formula & space group & case & method & remark & result & lab value \\
\hline
CaPbSr$_2$Te$_4$ & No. 10 & +1.5% uniaxial strain along [001], other dimensions held & r2SCAN & without LO-TO splitting & highest phonon wavenumber at q = 0 (without LO–TO splitting) 172 cm^-1 & - \\
Al$_2$AsSb & No. 160 & - & HSE06 & - & calculated minimum direct band gap 1.125 eV & - \\
Ga2SSe2 & Cm & - & HSE06 & - & calculated bandgap energy 1.59 eV & - \\
CuGdO$_2$ & No. 194 & -3% biaxial strain in the (0001) plane & r2SCAN & - & average volume per atom 15.4 A^3/atom & - \\
In$_4$NTe$_3$ & No. 221 & - & TPSS & doubtful: it includes the strain energy of another functional's geometry & ΔH$_{mix}$ relative to InTe (Fm$\bar{3}$m) and InN (Fm$\bar{3}$m) 491.2 meV per atom & - \\
GeNaP & No. 186 & - & PET-OMat-S (machine-learned potential) & - & E$_{form}$ -0.30 eV per atom & - \\
Hf$_5$Sc & No. 189 & - & HSE06 & without LO-TO splitting & highest phonon wavenumber at q = 0 (without LO–TO splitting) 220 cm^-1 & - \\
SnV & No. 139 & - & SevenNet-l3i5 (machine-learned potential) & - & average volume per atom 19.3 A^3/atom & - \\
CuPtSb$_2$ & No. 164 & - & PBEsol & - & elastic Debye temperature θ$_D$ 222.2 K & - \\
RhTi$_3$ & No. 223 & - & LDA & - & E$_{form}$ -0.46 eV per atom & - \\
AgAsCa & No. 216 & - & M05-2X & - & calculated bandgap energy 2.77 eV & - \\
Cu$_3$LiTe$_4$Ti & No. 215 & +4.5% biaxial strain in the (111) plane, other dimensions held & r2SCAN & - & lowest optical phonon frequency at Γ (imaginary shown as negative) 61.81 cm^-1; orientationally averaged electronic relative permittivity ε$_r$,∞ 7.818; mean long-wavelength refractive index 2.796 & - \\
LaV2CoIr & Cmcm & - & BEEF-vdW & - & E$_{form}$ -0.27 eV per atom & - \\
Bi$_2$O$_2$Te & No. 139 & - & PET-OMAD-S (machine-learned potential) & - & G$_H$ 35.79 GPa; Hill-averaged Young's modulus 93.18 GPa; elastic stiffness coefficient c$_{11}$ 151.4 GPa; elastic stiffness coefficient c$_{12}$ 73.00 GPa; elastic stiffness coefficient c$_{13}$ 44.06 GPa; elastic stiffness coefficient c$_{33}$ 103.2 GPa & - \\
AgSb$_3$ & No. 123 & - & SG4 & - & E$_{form}$ 0.13 eV per atom & - \\
MoSi2-type PdTi$_2$ & No. 139 & -1.5% biaxial strain in the (100) plane & MS-B86bl & - & average volume per atom 15.8 A^3/atom & unstrained PdTi2 (I4/mmm): volume 16.00 Å³/atom (diffraction) \\